Q: What does r2SCAN+D3 give for monoclinic CsCdInTe<sub>3</sub> (C2/c)?
A: The mean atomic volume is 40.3 Å³/atom.
Measurements on it find a volume of 39.58 Å³/atom (293 K, diffraction).

Q: What does HSE06 give for 3R-LaCuO<sub>2</sub>?
A: The mean atomic volume is 18.1 Å³/atom.
When it is measured, the volume is 18.10 Å³/atom (diffraction).

Q: What does AM05 give for B19 TiPt?
A: The mean atomic volume is 15.0 Å³/atom.
Experimentally, TiPt (Pm-3m) has a volume of 16.26 Å³/atom (diffraction).

Task: estimate the PBE0 result for stephanite (Ag<sub>5</sub>SbS<sub>4</sub>).
Answer: mean atomic volume 21.9 Å³/atom
Experimentally, Ag5SbS4 (Cmc21) has a volume of 20.80 Å³/atom (diffraction).